[WC] LaSnBi₂ [P4/mmm, No. 123], neutral Snᵢ, 32-atom host supercell, chemical potentials taken from the elemental phases (remark: doubtful: the cell, or its vacuum, may be too small for this result): defect formation enthalpy ΔH_f = 1.95 eV
[GGA-PBEsol] YSc2S3 [P-3m1], (11-20) surface, 5.6 Å film: DOS within ~0.2 eV of E_F = 0.601 states/eV per atom
[HSE12] tetragonal YNbO₄, (001) face, 8.2 Å thick: electron affinity (EA) = 2.82 eV
[GGA-PBEsol] Cr₂₃C₆ [Fm3̄m, No. 225], Ga(Cr) (4-fold site), 1 out of 23: substitution energy E_sub = 0.48 eV
[r²SCAN] ordered Hg₀.₂₅Zn₀.₇₅S₀.₇₅Te₀.₂₅ [Cm, No. 8], neutral Vac(S) (site 3 of 3), supercell of 32 atoms: avg. 1NN radial relaxation around the defect (+ outward, − inward) = -0.135 Å, largest displacement magnitude among host-lattice atoms = 1.252 Å
[GGA-PBEsol] wolframite-type MgWO4 [P2/c], V substituting for Mg, 1 in 4: theoretical largest gap near E_F = 2.582 eV, theoretical energy separation between the highest filled and lowest empty states = 0.132 eV; vs experiment: undoped MgWO4 (P2/c): band gap 4.95 eV (77 K, excitation threshold of thermally stimulated luminescence)
[r²SCAN] Ca4Bi4O8IBrCl2 [Cm]: m_h* (harmonic average over directions) = 1.816 mₑ
[r²SCAN+SOC] Sc₂IrPt [P4/mmm, No. 123], (110) face, 4.5 Å thick (remark: doubtful): DOS within ~0.2 eV of E_F = 0.667 states/eV per atom
[r²SCAN+D3(BJ)] Mg₃S₂Se [Cc, No. 9], neutral Vac(Mg) (site 2 of 3), 72-atom host supercell, chemical potentials taken from the elemental phases (remark: doubtful: it includes the strain energy of another functional's geometry): defect formation enthalpy ΔH_f = 6.56 eV
[PET-OMat-S (machine-learned potential)] Co₂NiPt₇Pd₂ [I4mm, No. 107]: B_0 = 198 GPa
[MS1] beta-Y2Si2O7 [C2/m], Sn substituting for Y, 1 in 6: net spin magnetic moment per cell = 0.999 μB, maximum atom-resolved spin moment = 0.434 μB
[PET-MAD-S 1.6 (machine-learned potential)] ordered Sr₀.₅Ca₀.₅F [R3̄m, No. 166]: formation enthalpy = -3.12 eV atom⁻¹
[r²SCAN+SOC] ScNbGe [P4/nmm], (001) surface, 14.8 Å film: work function = 2.60 eV
[PET-MAD-S 1.6 (machine-learned potential)] MgSc₂Hf [P4/mmm, No. 123], neutral Vac(Sc), 48-atom host supercell, chemical potentials taken from the elemental phases: defect formation enthalpy ΔH_f = 1.75 eV
[PET-OMat-S (machine-learned potential)] ZrAuGa [P6₃mc, No. 186]: cell volume per atom = 18.9 A^3/atom
[PET-OMAD-S (machine-learned potential)] Zr₂InN [P6₃/mmc, No. 194], Na(Zr), 1 out of 16: substitution energy E_sub = 2.25 eV
[rev-vdW-DF2] ordered MoSSe₀.₅Te₀.₅ [P3m1, No. 156], neutral Vac(S) (site 2 of 2), supercell of 24 atoms: theoretical energy separation between the highest filled and lowest empty states = 0.000 eV
[r²SCAN] Cs₂TaBr₂I₄ [C2/m, No. 12], (110) face, 6.4 Å thick: work function = 3.72 eV
[optB88-vdW] Ta₂Nb₂CN₃ [P3̄m1, No. 164], (112̄0) face, 7.7 Å thick: work function = 4.42 eV
[r²SCAN+rVV10] VSnGe [P3₂12, No. 153]: net spin moment = 0.32 μB per atom
[r²SCAN] ZrNb3Ru [R3m]: mass density = 8.898 g/cm3, average nearest-neighbor distance = 2.761 Å, unit-cell parameter a = 4.649 Å, unit-cell parameter c = 14.09 Å, average bond length from Zr to its 4 closest atoms = 2.799 Å, average bond length from Nb to its 4 closest atoms = 2.799 Å
[HISS] Pt2PdSi4 [R-3m], (10-11) surface, 9.9 Å film: theoretical bandgap = 0.00 eV
[GGA-PBEsol] Ti5C4O [Immm]: cell volume per atom = 9.8 A^3/atom
[GGA-PBEsol] DyCu₂Si₂ [I4/mmm, No. 139], (100) face, 5.9 Å thick: work function = 4.17 eV
[r²SCAN] In₂GaTe₂Se [I4mm, No. 107], (100) face, 4.2 Å thick: specific surface energy = 0.17 J m-2
[r²SCAN] Y₂Al₃S₆ [C2, No. 5]: cell volume per atom = 20.4 A^3/atom
[HISS] In₅AlAs₂Sb₄ [P1, No. 1]: theoretical largest gap near E_F = 0.464 eV, theoretical energy separation between the highest filled and lowest empty states = 0.464 eV
[GGA-PBEsol] Mg₂CuPt₁₁Ga₂ [Cm, No. 8], close dopant pair: DOS within ~0.4 eV of E_F = 0.637 states/eV per atom, pair binding energy (negative = bound) = -0.187 eV
[vdW-DF-cx] RbMnSe2 [I-4m2], (100) surface, 5.9 Å film (remark: doubtful: it includes the strain energy of another functional's geometry): specific surface energy = 0.59 J m-2
[r²SCAN] Sc4Ag2CuAl [R-3m], Au substituting for Ag, 1 in 8: DOS within ~0.4 eV of E_F = 0.724 states/eV per atom
[MS-B86bl] TaMo₇ [P4/mmm, No. 123], neutral Vac(Ta), supercell of 32 atoms: DOS within ~0.4 eV of E_F = 0.600 states/eV per atom
[GGA-PBEsol] EuFe2Si2 [I4/mmm] (remark: doubtful): DOS within ~0.4 eV of E_F = 1.870 states/eV per atom, spin polarization ratio near the Fermi energy = 67.88 %, G_VRH = 73.56 GPa, VRH Young's modulus = 182.4 GPa, maximum atom-resolved spin moment = 6.593 μB, ν_VRH = 0.240